Formula & Space group & Functional & Volume [Å³/atom] & experiment \\
\hline
Ba6Pt2Cu & C2/m, #12 & r²SCAN+rVV10 & 45 & - \\
Pd2AuTe3 & P-3m1, #164 & DFT-r2SCAN & 24 & - \\
NdTa7O19 (neodymium heptatantalate) & P-6c2, #188 & DFT-r2SCAN & 12 & volume 12.38 Å³/atom (diffraction) \\
VNiRuAl & F-43m & DFT-r2SCAN & 13 & - \\
ErPdGa2 & Cmcm, #63 & DFT-r2SCAN & 18 & - \\
Ca2Pd3CuSi4 & P-4m2, #115 & DFT-r2SCAN & 17 & - \\
Tl3In3VBr8 & R-3m, #166 & r²SCAN+U+rVV10 & 37 & - \\
Ti2ON2 & P1 & DFT-r2SCAN & 10 & - \\
RbNaAl2Br8 & R-3, #148 & r²SCAN+rVV10 & 31 & - \\
C4H4N6S2 & C2/c, #15 & r²SCAN+rVV10 & 11 & volume 11.82 Å³/atom (293 K, diffraction) \\
Mg3Al4 & R-3m, #166 & DFT-r2SCAN & 19 & - \\
Au3Sn2Bi2 & C2/m, #12 & r²SCAN+rVV10 & 25 & - \\